DFT results

MACE-MPA-0 (machine-learned potential) predicts that a neutral O<sub>i</sub> center in BaIr<sub>2</sub>O<sub>6</sub> [P-31m, no. 162] (27-atom cell, from the pure elements) has a formation energy of 0.28 eV. PBEsol gives the (100) surface plane of Sc<sub>3</sub>Se [I-4, no. 82] (11.0 Å film) a surface energy σ of 1.22 J m⁻². PBEsol gives a Mg<sub>Ti</sub> center in Ti<sub>2</sub>MoCu [P4/mmm, no. 123] (1 in 16) an energy of substitution of 1.09 eV. r²SCAN gives LaRu2B2 [Fddd] a ΔH<sub>f</sub> of -0.60 eV atom⁻¹. PBEsol gives Mg<sub>4</sub>In<sub>5</sub>Ga [P-1, no. 2] a lowest Γ-point phonon frequency excluding acoustic modes (imaginary reported as negative) of 50.28 cm^-1. r²SCAN predicts that a neutral B<sub>i</sub> center in MoCuAl<sub>10</sub> [P-1, no. 2] (36-atom cell) has a largest atomic shift in the host crystal of 0.495 Å. TM gives the (100) surface plane of Sr<sub>2</sub>ZnNAs [P2<sub>1</sub>/m, no. 11] (6.5 Å film) a VBM depth below vacuum of 2.16 eV. PBEsol gives the (101) surface plane of GdNbO<sub>4</sub> [I4<sub>1</sub>/a, no. 88] (4.7 Å film) a magnetization M of 1.17 μB per atom. r2SCAN+rVV10 predicts that a C<sub>N</sub> center in P<sub>4</sub>N<sub>3</sub>Cl<sub>11</sub> [R3, no. 146] (1 in 6) (remark: doubtful: it includes the strain energy of another functional's geometry) has an energy of substitution of 3.63 eV. PBEsol predicts that a neutral Y<sub>Zr</sub> center in YZr<sub>2</sub>Cu<sub>9</sub> [R-3m, no. 166] (36-atom cell) has a density of states within about 0.4 eV of the Fermi energy of 0.728 states/eV per atom. HSE06 gives the (11-20) surface plane of LaInAl [P-6m2, no. 187] (11.9 Å film) a workfunction of 3.93 eV. r2SCAN+D3(BJ)-ATM gives the (10-11) surface plane of ilmenite-type ZnSnO<sub>3</sub> (4.4 Å film) a computed band gap of 2.04 eV. Experimentally, bulk ZnSnO3 (R-3) has a band gap of 3.7 eV (powder, optical absorption). PBEsol predicts that the (100) surface plane of ZrPd<sub>5</sub>Ag<sub>2</sub> [I4/mmm, no. 139] (8.1 Å film) has a computed band gap of 0.00 eV. PBEsol gives a P<sub>Te</sub> center (next to 1 Cd and 3 Zn) in Cd<sub>2</sub>Zn<sub>2</sub>S<sub>3</sub>Te [P3m1, no. 156] (1 in 6) (remark: doubtful) a net spin magnetic moment per cell of 0.262 Bohr magnetons and a maximum site-projected spin moment of 0.071 Bohr magnetons. r²SCAN gives an Ir<sub>Co</sub> center (8-fold site) in MnCo<sub>3</sub>Ga<sub>4</sub> [P4/mmm, no. 123] (1 in 12) (remark: doubtful) a maximum site-projected spin moment of 3.363 Bohr magnetons. PBEsol predicts that a Pb<sub>Si</sub> center (9-fold site) in ScRh<sub>3</sub>Si<sub>7</sub> [R-3c, no. 167] (1 in 28) has an energy of substitution of 2.66 eV. PBEsol predicts that the (11-20) surface plane of In<sub>4</sub>PAsSb<sub>2</sub> [P3m1, no. 156] (6.6 Å film) has a computed direct band gap of 0.777 eV. r²SCAN gives Ga substituting for Al in LiCuAl2Se4 [I-42m] (1 in 8) an energy of substitution of 0.79 eV. PBEsol gives a (001) thin film of Sc<sub>2</sub>NiAl<sub>4</sub>Si<sub>2</sub> (about 9 Å thick (on the ordered crystal's own axes), with Lu for the outermost Sc) an average nearest-neighbor distance of 2.559 Å, a vertical distance between the top and bottom atoms of 6.901 Å and a substituent–host nearest-neighbor distance in the film of 2.818 Å. HSE06 predicts that a S<sub>I</sub> center in ThPbI<sub>6</sub> [P-31c, no. 163] (1 in 24) (remark: doubtful: it includes the strain energy of another functional's geometry) has an energy of substitution of 2.13 eV. r2SCAN+SOC predicts that the (100) surface of Pt5Cu2Ga [Pbam] (8.1 Å film) (remark: doubtful: it includes the strain energy of another functional's geometry) has a surface energy σ of 1.97 J m⁻². PBEsol predicts that a (010) thin film of WPt<sub>2</sub> (about 8 Å thick, with Pd for the outermost Pt) has an average nearest-neighbor distance of 2.693 Å, a vertical distance between the top and bottom atoms of 5.849 Å and a substituent–host nearest-neighbor distance in the film of 2.719 Å. vdW-DF2 predicts that a Zn<sub>Ga</sub> center in HgGa<sub>2</sub>Po<sub>4</sub> [I-42m, no. 121] (1 in 10) (remark: doubtful: it includes the strain energy of another functional's geometry) has an energy of substitution of 0.23 eV. EV93 predicts that the (010) surface plane of ScHf<sub>5</sub>C<sub>6</sub> [C2/m, no. 12] (14.7 Å film) has a density of states within about 0.2 eV of the Fermi energy of 0.316 states/eV per atom.